DFT results

With PBE, we obtain for Zr2TiSiO8 in I-4m2 ((001) biaxial strain, ε = +1%) a lattice constant a of 6.837 Å, a lattice constant c of 6.185 Å, a density of 4.439 g/cm³, a mean distance to the nearest neighbour of 1.803 Å, a shortest distance from O to its first shell of neighbours of 1.653 Å and a longest distance from O to its first shell of neighbours of 1.805 Å.
With SevenNet-0 (machine-learned potential), we obtain for Pd2Ge (palladium germanide) in P63/mmc (at a pressure of 15 GPa) a volume of 14.2 Å³/atom.
With PBEsol, we obtain for CuAu-I-type GaAs0.5Sb0.5 (remark: doubtful) an elastic constant C44 of 42.34 GPa, a Poisson's ratio (Hill average) of 0.270, a Vickers hardness (empirical estimate) of 4.849 GPa, a longitudinal speed of sound in a polycrystal of 4.322 km/s, a transverse speed of sound in a polycrystal of 2.426 km/s and an elastic Debye temperature of 272.8 K.
Calculations on BeBrCl in Pbam with GLLB-SC yield a hole mass (harmonic mean over directions) of 2.049 m_e.
With PBEsol, we obtain for PdNiSi2 in Pmc21 (-0.8% uniaxial strain along [100]) a volume of 13.2 Å³/atom.
Calculations on Sr2HfPbO6 (strontium hafnium lead oxide) in P4/mmm with SevenNet-0 (machine-learned potential) yield a lowest optical phonon at the zone centre (negative if imaginary) of -88.66 cm⁻¹.
With MACE-MPA-0+D3(BJ) (machine-learned potential), we obtain for Zr3GeO8 in Amm2 (remark: without LO-TO splitting) a top optical phonon of 747 cm-1.
Experimentally, unstrained LaVO3 (distorted perovskite, Pnma) has an ordered moment of 1.3 μB (for V, neutron scattering). Calculations on perovskite LaVO3 in Pnma ((001) biaxial strain, ε = +1%) with PBE yield a density of states within about 0.4 eV of the Fermi level of 0.494 states/eV per atom, a spin polarisation near the Fermi level of 97.45 %, a largest spin moment on one atom of 1.765 μB, an energy relative to the unstrained cell of 1.552 meV/atom and a mean in-plane stress, positive in tension of 2.272 GPa.
With r2SCAN, we obtain for CsFeBr4 (cesium iron bromide) in P4/mmm (remark: doubtful) a hole mass (harmonic mean over directions) of 1.095 m_e.
With PBEsol, we obtain for TiSi2O6 in C2 a volume of 14.8 Å³/atom.
As measured, Cr3P (I-4) has a = 9.13, c = 4.56 Å (tetragonal) and a density of 6.1 g/cm³ (tetragonal). Calculations on Cr3P (chromium phosphide) in I-4 with PBE (remark: doubtful) yield a lattice constant a of 9.089 Å, a lattice constant c of 4.490 Å, a density of 6.696 g/cm³, a mean distance to the nearest neighbour of 2.304 Å, a shortest distance from Cr to its first shell of neighbours of 2.295 Å and a longest distance from Cr to its first shell of neighbours of 2.923 Å.
With HSE06@PBE, we obtain for ordered Ga0.6Al0.4Sb0.4As0.6 in Imm2 a calculated band gap of 0.99 eV.
With PBE+U, we obtain for the Gd-Fe-Ga-Al compound GdFe2Ga2Al8 in Cmcm a lattice constant a of 8.846 Å, a lattice constant b of 10.15 Å and a lattice constant c of 9.118 Å.
Calculations on a nanosheet of GeBi2STe3 (+4.5% in-plane uniaxial strain perpendicular to the shortest lattice vector) with LDA yield a mean distance to the nearest neighbour of 2.888 Å, a height between the outermost atoms of 10.31 Å, a shortest distance from Ge to its first shell of neighbours of 2.781 Å, a longest distance from Ge to its first shell of neighbours of 3.051 Å and a transverse strain in the plane of -0.981 %.
When unstrained ThAl2 (P6/mmm) is measured, the volume is 23.13 Å³/atom (diffraction). With LDA+SOC, we obtain for the Th-Al compound ThAl2 in P6/mmm (ε_[0001] = +2.4%, uniaxial) a volume of 22.5 Å³/atom.
Calculations on ordered FeSe0.5Te0.5 in P3m1 with revPBE (remark: doubtful: it includes the strain energy of another functional's geometry) yield an energy of formation of 0.13 eV/atom.